Computed values

When TiAl3 (I4/mmm) is measured, the shear modulus is 93 GPa (tI8, polycrystal, average of single-crystal constants) and the Young's modulus is 215 GPa. Calculations on D022 titanium trialuminide with r²SCAN yield a shear modulus of elasticity of 97 GPa and a Young's modulus E of 228 GPa. Calculations on Ca5Sb3 (P63/mcm) with GGA-PBEsol yield a bulk elastic modulus of 40 GPa. Calculations on HfVO4 (C2/m) with r²SCAN (remark: the magnetic order is undecided) yield a magnetic moment per atom of 0.00 Bohr magnetons per atom. Calculations on RbGa3(1 0 0) (I-4m2) with r²SCAN yield a work function φ of 3.04 eV. In experiments on AgCuS (Pmc21), the volume is 17.63 Å³/atom (120 K, diffraction). With HSE06+D3, we obtain for AgCuS (silver copper sulfide) (Pnma) a cell volume per atom of 16.6 Å³/atom. With r²SCAN, we obtain for ThNi2(1 0 1) (Cmmm) (spin polarization neglected) an E_surf of 1.39 J/m². Calculations on alpha-TiAu with r²SCAN yield a bulk elastic modulus of 156 GPa. Calculations on δ-titanium nitride with r2SCAN+DMFT at 600 K yield a relative DMFT spectral weight of the magnetic ions at the poorer gap edge (taken as 0 for no gap or a gap set by a wide band) of 0.00 %. Calculations on Ba2Ca2As2O (I4/mmm) with diffusion Monte Carlo on cohesion (with LDA's fixed nodes, against r2SCAN+rVV10) yield a change in cohesive energy on going from DFT to diffusion QMC of -0.46 eV atom⁻¹. With r²SCAN, we obtain for Ti5NbC3 (C2/m) a calculated E_g of 0.00 eV. With r²SCAN, we obtain for Ca4Ti4O11(-1 1 2) (P1) an E_surf of 1.15 J/m². Calculations on tetragonal nickel rhodite with r²SCAN yield a crystal density of 7.12 g/cm3, an E_hull (compound itself excluded from the hull) of 44 meV per atom and a cohesion energy of 4.77 eV atom⁻¹. When TiO2 (I41/amd) is measured, the formation enthalpy is -938.7 kJ/mol, or -3.243 eV/atom (298 K, NIST-JANAF thermochemical tables). With the RPA on formation and cohesion (on r2SCAN's orbitals), we obtain for anatase (titanium dioxide) (remark: from hcp Ti) a RPA formation energy of -3.19 eV atom⁻¹. Calculations on LiMnIrH6 (F-43m) (transition: Néel) with r2SCAN fit to orders yield a θ_CW (fit to energies of magnetic configurations) of -195 K. With r2SCAN+rVV10, we obtain for SrSiF6 (strontium hexafluorosilicate) (R-3m) a magnetic moment per atom of 0.00 Bohr magnetons per atom. With r2SCAN+U+rVV10, we obtain for Cu6Mn9O20 (Cm) (remark: the magnetic order is undecided) a magnetic moment per atom of 0.83 Bohr magnetons per atom. Calculations on CuVP2S6 (P1) with r2SCAN+rVV10 yield an E_form of -0.54 eV atom⁻¹. With the RPA on formation and cohesion (on r2SCAN's orbitals), we obtain for Mg3TeSe2 (Cc) a cohesive energy in the random-phase approximation of 3.21 eV atom⁻¹ and a RPA formation energy of -1.37 eV atom⁻¹. With r2SCAN+rVV10, we obtain for the (100) surface of BiSc4Te3 (I4/mmm) an E_surf of 0.58 J/m². With r²SCAN, we obtain for a (0 0 1) slab of BaS3 (barium trisulfide) (P-421m) an E_surf of 0.40 J/m². With r²SCAN, we obtain for Mn3Pd5Sn2 (R-3m) an E_form of -0.52 eV atom⁻¹. With r2SCAN+rVV10, we obtain for Hg2ZnTeSe2 (Cmc21) an E_form of -0.36 eV atom⁻¹. With r²SCAN, we obtain for Fe7Ni5(0 1 0) (Cmmm) an E_surf of 2.52 J/m². With r²SCAN, we obtain for ZrTi2Ni(1 1 1) (Cmcm) (spin polarization neglected) an E_surf of 2.18 J/m².